r2SCAN+U predicts that Zn$_7$FeScO$_{10}$ (R3m) has a bulk modulus B$_0$ of 159 GPa.
DFT (r2SCAN) predicts that Ta$_2$MoFe$_6$ (P6$_3$mc) has a bulk modulus B$_0$ of 193 GPa.
DFT (r2SCAN) predicts that MnCo$_3$Ga$_8$ (P4/mmm) has a bulk modulus B$_0$ of 107 GPa.
DFT (r2SCAN) predicts that ScRh$_3$Al (C2/m) has a bulk modulus B$_0$ of 190 GPa.
In the lab, Bi2Se3 (rhombohedral tetradymite, R-3m) shows a bulk modulus of 53 GPa (300 K, high-pressure powder XRD). r2SCAN+D4 gives orthorhombic Bi2Se3 (Pnma) a bulk modulus B$_0$ of 34 GPa.
r2SCAN+rVV10 predicts that Rb$_2$SCl$_4$ (I4/mmm) has a bulk modulus B$_0$ of 15 GPa.
r2SCAN+D4 predicts that GaGeTe (R-3m) has a bulk modulus B$_0$ of 31 GPa.
DFT (r2SCAN) predicts that Ba3SrSc2Os2O12 (Pn-3m) has a bulk modulus B$_0$ of 166 GPa.
DFT-PBEsol predicts that CaNbO3 (Pnma) has a bulk modulus B$_0$ of 176 GPa.
DFT (r2SCAN) predicts that YNiZn4 (P63/mmc) has a bulk modulus B$_0$ of 106 GPa.
DFT (r2SCAN) predicts that InNb2O6 (C2/m) has a bulk modulus B$_0$ of 86 GPa.
Measurements on NaFe4Sb12 (filled skutterudite, Im-3) find a bulk modulus of 94 GPa (300 K, high-pressure synchrotron powder XRD). DFT (r2SCAN) predicts that NaFe$_4$Sb$_{12}$ (P2/m) has a bulk modulus B$_0$ of 44 GPa.